Experimentally, Cd0.5Zn0.5S0.5Se0.5 (wurtzite, P63mc) has a band gap of 2.45 eV (film, 300 K, optical transmission).
Task: estimate the HSE06@PBE result for the (11-20) surface of ordered Cd<sub>0.5</sub>Zn<sub>0.5</sub>S<sub>0.5</sub>Se<sub>0.5</sub> [R3m, No. 160] (10.0 Å film).
Answer: calculated band gap E<sub>g</sub> 2.49 eV

Experiment gives bulk Ga2S3 (Cc) a band gap of 3.2 eV.
Q: What does GGA-PBE give for the (010) surface of monoclinic digallium trisulfide [Cc, No. 9] (9.8 Å film)?
A: The calculated band gap E<sub>g</sub> is 1.81 eV.

Experimentally, HfO2 (P21/c) has a band gap of 5.7 eV (monoclinic).
Task: estimate the RPBE result for monoclinic hafnium(IV) oxide.
Answer: calculated band gap E<sub>g</sub> 4.10 eV

Q: What does GGA-PBEsol give for the (100) surface of IrRh5 [C2/m] (19.9 Å film)?
A: The calculated band gap E<sub>g</sub> is 0.00 eV.

Q: What does HSE06@PBE give for the (10-10) surface of InAl<sub>5</sub>N<sub>6</sub> [P31m, No. 157] (14.4 Å film)?
A: The calculated band gap E<sub>g</sub> is 3.66 eV.

Q: What does GGA-PBEsol give for the (10-10) surface of TaTiC<sub>2</sub> [R-3m, No. 166] (3.6 Å film)?
A: The calculated band gap E<sub>g</sub> is 0.00 eV.

Task: estimate the GGA-PBEsol result for AuAl<sub>3</sub> [Pm-3m, No. 221].
Answer: calculated band gap E<sub>g</sub> 0.00 eV

When YTaO4 (P2/c) is measured, the optical gap is 5.1 eV (at an unstated temperature, from absorption and luminescence, on a powder).
Task: estimate the PBE0@PBE result for the (010) surface of yttrium orthotantalate [P2/c, No. 13] (16.1 Å film).
Answer: calculated band gap E<sub>g</sub> 6.90 eV

Experiment gives bulk AgCl (Fm-3m) a band gap of 3.2 eV (298 K).
Task: estimate the GGA-PBE result for the (001) surface of rock-salt silver monochloride [Fm-3m, No. 225] (16.8 Å film).
Answer: calculated band gap E<sub>g</sub> 1.04 eV

Task: estimate the HSE result for the (11-20) surface of B<sub>2</sub>AsSb [R3m, No. 160] (3.5 Å film).
Answer: calculated band gap E<sub>g</sub> 1.85 eV

Task: estimate the vdW-DF-C09 result for BiScSb<sub>2</sub>Se<sub>3</sub>Te<sub>3</sub> [Pm, No. 6].
Answer: calculated band gap E<sub>g</sub> 0.66 eV

Experimentally, WSSe (R3m) has an optical gap of 1.77 eV (film, 1 layer, 295 K, micro-photoluminescence peak).
Task: estimate the GGA-PBE result for a freestanding sheet of WSSe [R3m, No. 160] (2 layers).
Answer: calculated band gap E<sub>g</sub> 0.96 eV

When GaP (P63mc) is measured, the band gap is 2.19 eV (nanostructure, film, 10 K, photoluminescence excitation).
Task: estimate the GGA-PBE result for the (11-20) surface of wurtzite gallium monophosphide [P6<sub>3</sub>mc, No. 186] (3.9 Å film).
Answer: calculated band gap E<sub>g</sub> 1.99 eV

Q: What does GGA-PBEsol give for a (0001) slab of cobalt metal (about 8 Å thick, with Pd for the outermost Co)?
A: The calculated band gap E<sub>g</sub> is 0.00 eV.

Q: What does GGA-PBE give for Ir<sub>2</sub>Mn<sub>2</sub>LaAs<sub>12</sub> [C2/m, No. 12]?
A: The calculated band gap E<sub>g</sub> is 0.00 eV.

Q: What does HSE06@PBE give for barium fluorogermanate [R-3m, No. 166]?
A: The calculated band gap E<sub>g</sub> is 7.89 eV.

Task: estimate the HSE06+D3(BJ) result for the (010) surface of ordered Sr<sub>0.5</sub>Ca<sub>0.5</sub>H<sub>2</sub> [Pmc2<sub>1</sub>, No. 26] (13.9 Å film).
Answer: calculated band gap E<sub>g</sub> 3.50 eV

Task: estimate the DFT-LDA result for Mo3CrN4 [P-6m2] (remark: doubtful).
Answer: calculated band gap E<sub>g</sub> 0.00 eV

Experimentally, bulk TiO2 (rutile, P42/mnm) has a band gap of 3.1 eV (bulk).
Q: What does HSE give for the (100) surface of rutile titanium(IV) oxide [P4<sub>2</sub>/mnm, No. 136] (11.5 Å film)?
A: The calculated band gap E<sub>g</sub> is 3.63 eV.

Q: What does GGA-PBE give for ordered Ga<sub>0.5</sub>Al<sub>0.5</sub>As [P3m1, No. 156]?
A: The calculated band gap E<sub>g</sub> is 0.73 eV.

In the lab, bulk YN (Fm-3m) shows a band gap of 1.5 eV.
Task: estimate the HSE06@PBE result for the (001) surface of rock-salt yttrium(III) nitride (14.6 Å film).
Answer: calculated band gap E<sub>g</sub> 1.33 eV

Q: What does r²SCAN give for the (100) surface of Ge3Si [C2/m] (6.5 Å film, hydrogen-capped)?
A: The calculated band gap E<sub>g</sub> is 1.36 eV.

Q: What does GGA-PBE give for SnHfSr<sub>2</sub>O<sub>6</sub> [I4/m, No. 87]?
A: The calculated band gap E<sub>g</sub> is 4.20 eV.

Q: What does GGA-PBE give for a (010) slab of dicadmium stannate (about 10 Å thick, with Mg for the outermost Cd)?
A: The calculated band gap E<sub>g</sub> is 1.37 eV.

Task: estimate the GGA-PBE result for ScYLa<sub>2</sub>O<sub>6</sub> [Pm, No. 6].
Answer: calculated band gap E<sub>g</sub> 3.49 eV

Q: What does HSE give for the (010) surface of ordered Zr<sub>0.5</sub>Ti<sub>0.5</sub>S<sub>2</sub> [P2<sub>1</sub>/m, No. 11] (3.7 Å film)?
A: The calculated band gap E<sub>g</sub> is 2.34 eV.

Q: What does HSE06@PBE give for the (100) surface of Ga<sub>3</sub>P<sub>2</sub>As [Imm2, No. 44] (7.8 Å film)?
A: The calculated band gap E<sub>g</sub> is 1.82 eV.

Q: What does PBE+D3 give for the (11-20) surface of Al2PAs [R3m] (6.0 Å film)?
A: The calculated band gap E<sub>g</sub> is 0.37 eV.

Q: What does r²SCAN+SOC give for a freestanding sheet of yttrium monobromide [P-3m1, No. 164] (1 layer)?
A: The calculated band gap E<sub>g</sub> is 0.00 eV.

Task: estimate the GGA-PBE result for the (100) surface of PdPtFe<sub>2</sub> [I4/mmm, No. 139] (5.7 Å film).
Answer: calculated band gap E<sub>g</sub> 0.00 eV

Measurements on WP2 (Cmc21) find a band gap of 0 eV (a metal, no gap).
Q: What does GGA-PBEsol give for WP2 [P-6m2]?
A: The calculated band gap E<sub>g</sub> is 0.00 eV.

Q: What does TPSS give for the (110) surface of ordered Hf<sub>0.5</sub>Zr<sub>0.5</sub>O<sub>2</sub> [I4<sub>1</sub>/a, No. 88] (7.1 Å film)?
A: The calculated band gap E<sub>g</sub> is 3.69 eV.